Calculated properties

orthorhombic TaNbO₅ (tantalum niobium oxide) (space group Pmc2₁, No. 26) (+2.4% biaxial strain in the (010) plane) was studied in DFT-PBEsol, where its E_strained − E_unstrained equals 3.247 meV per atom and its mean biaxial stress (tension positive) equals 1.620 GPa. A two-dimensional (2D) nanosheet of Y₂Te₂S was studied in DFT-r2SCAN, where its IP equals 6.03 eV. Within DFT-r2SCAN, a two-dimensional (2D) nanosheet of MoTe₂ (molybdenum telluride) (+1% biaxial strain in its plane) is found to have a conduction band minimum below the vacuum level of 4.07 eV. cubic Ag₂SeBr₆ (space group Fm3̄m, No. 225) was studied in SCAN (remark: doubtful: it includes the strain energy of another functional's geometry), where its ΔHf equals -0.15 eV per atom. wurtzite ZnTe (+2.4% biaxial strain in the (0001) plane) was studied in GLLB-SC, where its theoretical Eg^dir equals 1.559 eV. Experimentally, ZnTe (P63mc) has a band gap of 2.3 eV (nanostructure, micro-photoluminescence of single nanowires at room temperature). Within DFT-r2SCAN, tetragonal intermetallic RhAuCd₄ (space group I422, No. 97) (remark: doubtful: the k-mesh, or the interpolation on it, may be too coarse) is found to have an electronic density of states near the Fermi level (within about 0.2 eV) of 0.207 states/eV per atom. tetragonal NiCoSi₂ (nickel cobalt silicide) (space group P4/mmm, No. 123) was studied in DFT-PBE, where its ΔHf equals -0.32 eV per atom. Within vdW-DF, orthorhombic AlB₅P₆ (space group Amm2, No. 38) (remark: doubtful: it relaxed to a cell whose proportions differ from the given one's by over 8%) is found to have a theoretical Eg^dir of 0.504 eV. mohite (Cu₂SnS₃) was studied in DFT-PBEsol, where its ΔHf equals -0.37 eV per atom. In experiments on Cu2SnS3 (Cc), the formation enthalpy is -264 kJ/mol (from its formation enthalpy from sulphides). Within DFT-PBE, monoclinic PbWO₅ (lead tungsten oxide) (space group Pm, No. 6) is found to have an effective mass of electrons of 0.42 m0. tetragonal Li₂FeCoP₂ (lithium iron cobalt phosphide) (space group P4̄m2, No. 115) was studied in DFT-PBE, where its V/N equals 13.1 Å³ per atom. Within DFT-PBEsol, orthorhombic ordered Si₁.₅Ge₀.₅C (space group Pmm2, No. 25) (+1.6% biaxial strain in the (010) plane) (remark: doubtful: the k-mesh, or the interpolation on it, may be too coarse) is found to have a lattice parameter along the a axis of 3.138 angstrom, a lattice constant b of 10.46 angstrom, a unit-cell edge length c of 4.883 angstrom, a density ρ of 3.750 g/cm³, a mean nearest-neighbor separation of 1.994 angstrom and a minimum first-shell distance around Ge of 2.315 angstrom. Within rVV10, hexagonal ordered W₀.₇₅Mo₀.₂₅O₂ (space group P6̄m2, No. 187) is found to have an arithmetic mean of the Voigt and Reuss shear moduli of 59.36 GPa, a Young's modulus (Voigt–Reuss–Hill average) of 150.9 GPa, a c11 of 490.8 GPa, a c12 of 167.5 GPa and a c13 of 14.46 GPa. Within DFT (LDA), KAuC2N2 (space group R-3) (remark: doubtful: it includes the strain energy of another functional's geometry) is found to have a ΔHf of -0.01 eV per atom. monoclinic intermetallic AgPt₃Au₂ (space group C2, No. 5) (-0.8% biaxial strain in the (001) plane) was studied in optB88-vdW, where its electronic density of states near the Fermi level (within about 0.2 eV) equals 0.676 states/eV per atom. Within PBE0@PBE, monoclinic HfSn₃O₈ (hafnium tin oxide) (space group P2/m, No. 10) (-1.2% biaxial strain in the (001) plane) is found to have a theoretical Eg^dir of 4.229 eV.